DFT results

r2SCAN+rVV10 predicts that tetragonal CdSnO2 in P4mm has a calculated smallest direct gap of 1.261 eV. GGA-PBE gives CaIrO3-type gallia (remark: doubtful: it includes the strain energy of another functional's geometry) an energy relative to the R-3c structure of 255.4 meV/atom. rev-vdW-DF2 predicts that trigonal MoTiTe4 in P-3m1 (ε_biax = -1% in the (0001) plane) has a lattice constant a of 3.586 Å, a lattice constant c of 27.85 Å, a density of 7.006 g/cm³, a mean distance to the nearest neighbour of 2.751 Å, a shortest distance from Mo to its first shell of neighbours of 2.740 Å and a longest distance from Mo to its first shell of neighbours of 2.741 Å. PET-OMat-S (machine-learned potential) gives rhombohedral MgCaSeTe in R3m a bulk modulus of 47 GPa. GGA-PBE predicts that hafnium indium carbide MAX phase has a volume of 18 Å³/atom. GGA-PBE gives orthorhombic Hf3N2O3 in Cmc21 a volume of 14 Å³/atom. SCAN predicts that orthorhombic TiPbBi2O6 in Pmm2 has a mean electron mass of 0.57 m_e. GGA-PBE gives tetragonal Ti2SnPbO6 in P4/mmm a hole mass (harmonic mean over directions) of 0.397 m_e. PET-OMat-S (machine-learned potential) predicts that Ta3FeS6 in P6322 (-0.5% uniaxial strain along [0001]) has a volume of 17 Å³/atom. GGA-PBE gives tetragonal ordered NiS0.5Se0.5 in P-4m2 a density of 5.433 g/cm³, a mean distance to the nearest neighbour of 2.211 Å, a lattice constant a of 3.688 Å, a lattice constant c of 5.133 Å and a mean distance from the Ni site to its 4 nearest neighbours of 2.249 Å. DFT-LDA predicts that orthorhombic CoMn2O3 in Immm (ε_biax = -0.8% in the (001) plane) has a net moment of 1.9 μB/atom. GGA-PBE predicts that monoclinic Sn2In2Au in C2/c (uniaxial strain ∥ [001]: +1.2%) has a density of states within about 0.2 eV of the Fermi level of 0.471 states/eV per atom and a uniaxial stress, positive in tension of 0.377 GPa. SevenNet-0 (machine-learned potential) gives CuNbO3 in R3c a lowest optical phonon at the zone centre (negative if imaginary) of 29.82 cm⁻¹. GGA-PBEsol gives tetragonal BiTaK2O6 in P4/mmm a volume of 14 Å³/atom. GGA-PBEsol predicts that rhombohedral Zr3CN in R3c has a density of states within about 0.2 eV of the Fermi level of 0.776 states/eV per atom. EAM (force field) gives trigonal CuAl2 in P-3m1 (uniaxial strain ∥ [1-100]: +1%) (remark: doubtful: it relaxed to a cell whose proportions differ from the given one's by over 8%) a lowest optical phonon at the zone centre (negative if imaginary) of 138.7 cm⁻¹. GGA-PBEsol predicts that tetragonal Mg3S2Se in I4/mmm (remark: without LO-TO splitting) has a top optical phonon of 277 cm-1. SevenNet-l3i5 (machine-learned potential) gives rhombohedral TaTiCSi in R3m an elastic constant C44 of 78.53 GPa, a Poisson's ratio (Hill average) of 0.315, a longitudinal speed of sound in a polycrystal of 5.516 km/s, a transverse speed of sound in a polycrystal of 2.867 km/s and an elastic Debye temperature of 402.6 K. GGA-PBEsol gives trigonal Ga3PSb2 in P3m1 (uniaxial strain ∥ [11-20]: +2%) a volume of 26 Å³/atom. GGA-PBEsol predicts that cubic trimagnesium diphosphide (Mg3P2) in Pn-3m has a volume of 21 Å³/atom. When it is measured, the volume is 20.75 Å³/atom (diffraction). r²SCAN predicts that tetragonal FeScRbN2 in P-4m2 (remark: not the ground state) has a calculated band gap of 0.0 eV. PET-OMat-S (machine-learned potential) predicts that orthorhombic ordered Sn0.5Ge0.125Si0.375 in Pmm2 (ε_biax = -2.4% in the (010) plane) has an energy relative to the unstrained cell of 11.42 meV/atom and a mean in-plane stress, positive in tension of -2.658 GPa. MACE-MPA-0 (machine-learned potential) gives cubic CoW7 in Im-3m an energy of formation of 0.1 eV/atom. PBE+U predicts that orthorhombic CuBe3O4 in Amm2 has a calculated band gap of 0.5 eV.